Simulation summary

Pb₂STe in Pmc2₁, #26 by WC -> volume per atom 36.0 Å3/atom
Zr₃TiSe₄ in Fdd2, #43, (100) plane strained biaxially by -2.4% by r²SCAN -> volume per atom 19.0 Å3/atom
V₆CrGe in P3, #143 by r²SCAN -> volume per atom 13.1 Å3/atom
SrO2 in Pa-3 by HSE -> volume per atom 16.0 Å3/atom [lab value: SrO2 (I4/mmm): volume 13.76 Å³/atom (diffraction)]
CoNi₂Pd in P4/mmm, #123, (001) plane strained biaxially by +1% by GGA-PBEsol -> volume per atom 11.6 Å3/atom
PbHgS₂ in P2₁/m, #11 by rev-vdW-DF2 -> volume per atom 25.1 Å3/atom
ZnCd₅S₂Te₄ in P3m1, #156 by LDA -> volume per atom 28.5 Å3/atom
Ga₃AlNP₃ in Amm2, #38 by r²SCAN -> volume per atom 17.6 Å3/atom
orthorhombic PdSn by PET-MAD-S 1.6 (machine-learned potential) -> volume per atom 19.6 Å3/atom [lab value: volume 18.74 Å³/atom (diffraction)]
Ta2AlC in P63/mmc, at 15 GPa by HSE -> volume per atom 13.4 Å3/atom
Ta₅NbC₃ in P31m, #157 by r2SCAN+D3(BJ)+SOC -> volume per atom 13.7 Å3/atom
Au₂GaPb₂ in Cmc2₁, #36, uniaxial [100] strain of -2.25% by r²SCAN -> volume per atom 25.8 Å3/atom
MnFePd₃Ni₃ in C2/m, #12 by GGA-PBEsol -> volume per atom 12.5 Å3/atom
IrCu₂Al₄ in Cmmm, #65, pressurized to 1.5 GPa by PET-OMAD-S (machine-learned potential) -> volume per atom 14.1 Å3/atom
VO₂ in Pa3̄, #205 by GGA-PBEsol -> volume per atom 8.9 Å3/atom [lab value: VO2 (P21/c): volume 9.84 Å³/atom (diffraction)]
Sr₃Bi₂O₄Te₂ in R3̄m, #166 by r2SCAN+D4 -> volume per atom 21.9 Å3/atom